* B11 AuTi: DFT (r2SCAN) volume 17 Å³/atom [experiment: AuTi (Pm-3m): volume 17.23 Å³/atom (diffraction)]
* zinc cadmium tin oxide Zn₂CdSnO₄ in Imm2: evGW0@r2SCAN calculated smallest direct gap 2.354 eV
* intermetallic CoNi₄Ag₃ in Cmmm: hybrid DFT (HSE06) (remark: doubtful) formation energy 0.1 eV/atom
* calcium scandium oxide Ca₆Sc₂O in Fm-3m: DFT (PBEsol) formation energy -0.4 eV/atom
* In2PbC in P63/mmc: HISS bulk modulus 71 GPa
* intermetallic Ir₂Co₇Ni in P3m1: DFT (PBEsol) volume 11 Å³/atom
* nickel vanadium oxide NiVO₄ in P2/c: hybrid DFT (HSE06) magnetic moment 0.2 μB/atom
* intermetallic Fe₃Sn₂ in R-3m: mBEEF magnetic moment 1.4 μB/atom [experiment: net moment 1.26 μB/atom (roughly, at 5 K, by magnetometry, on a single crystal)]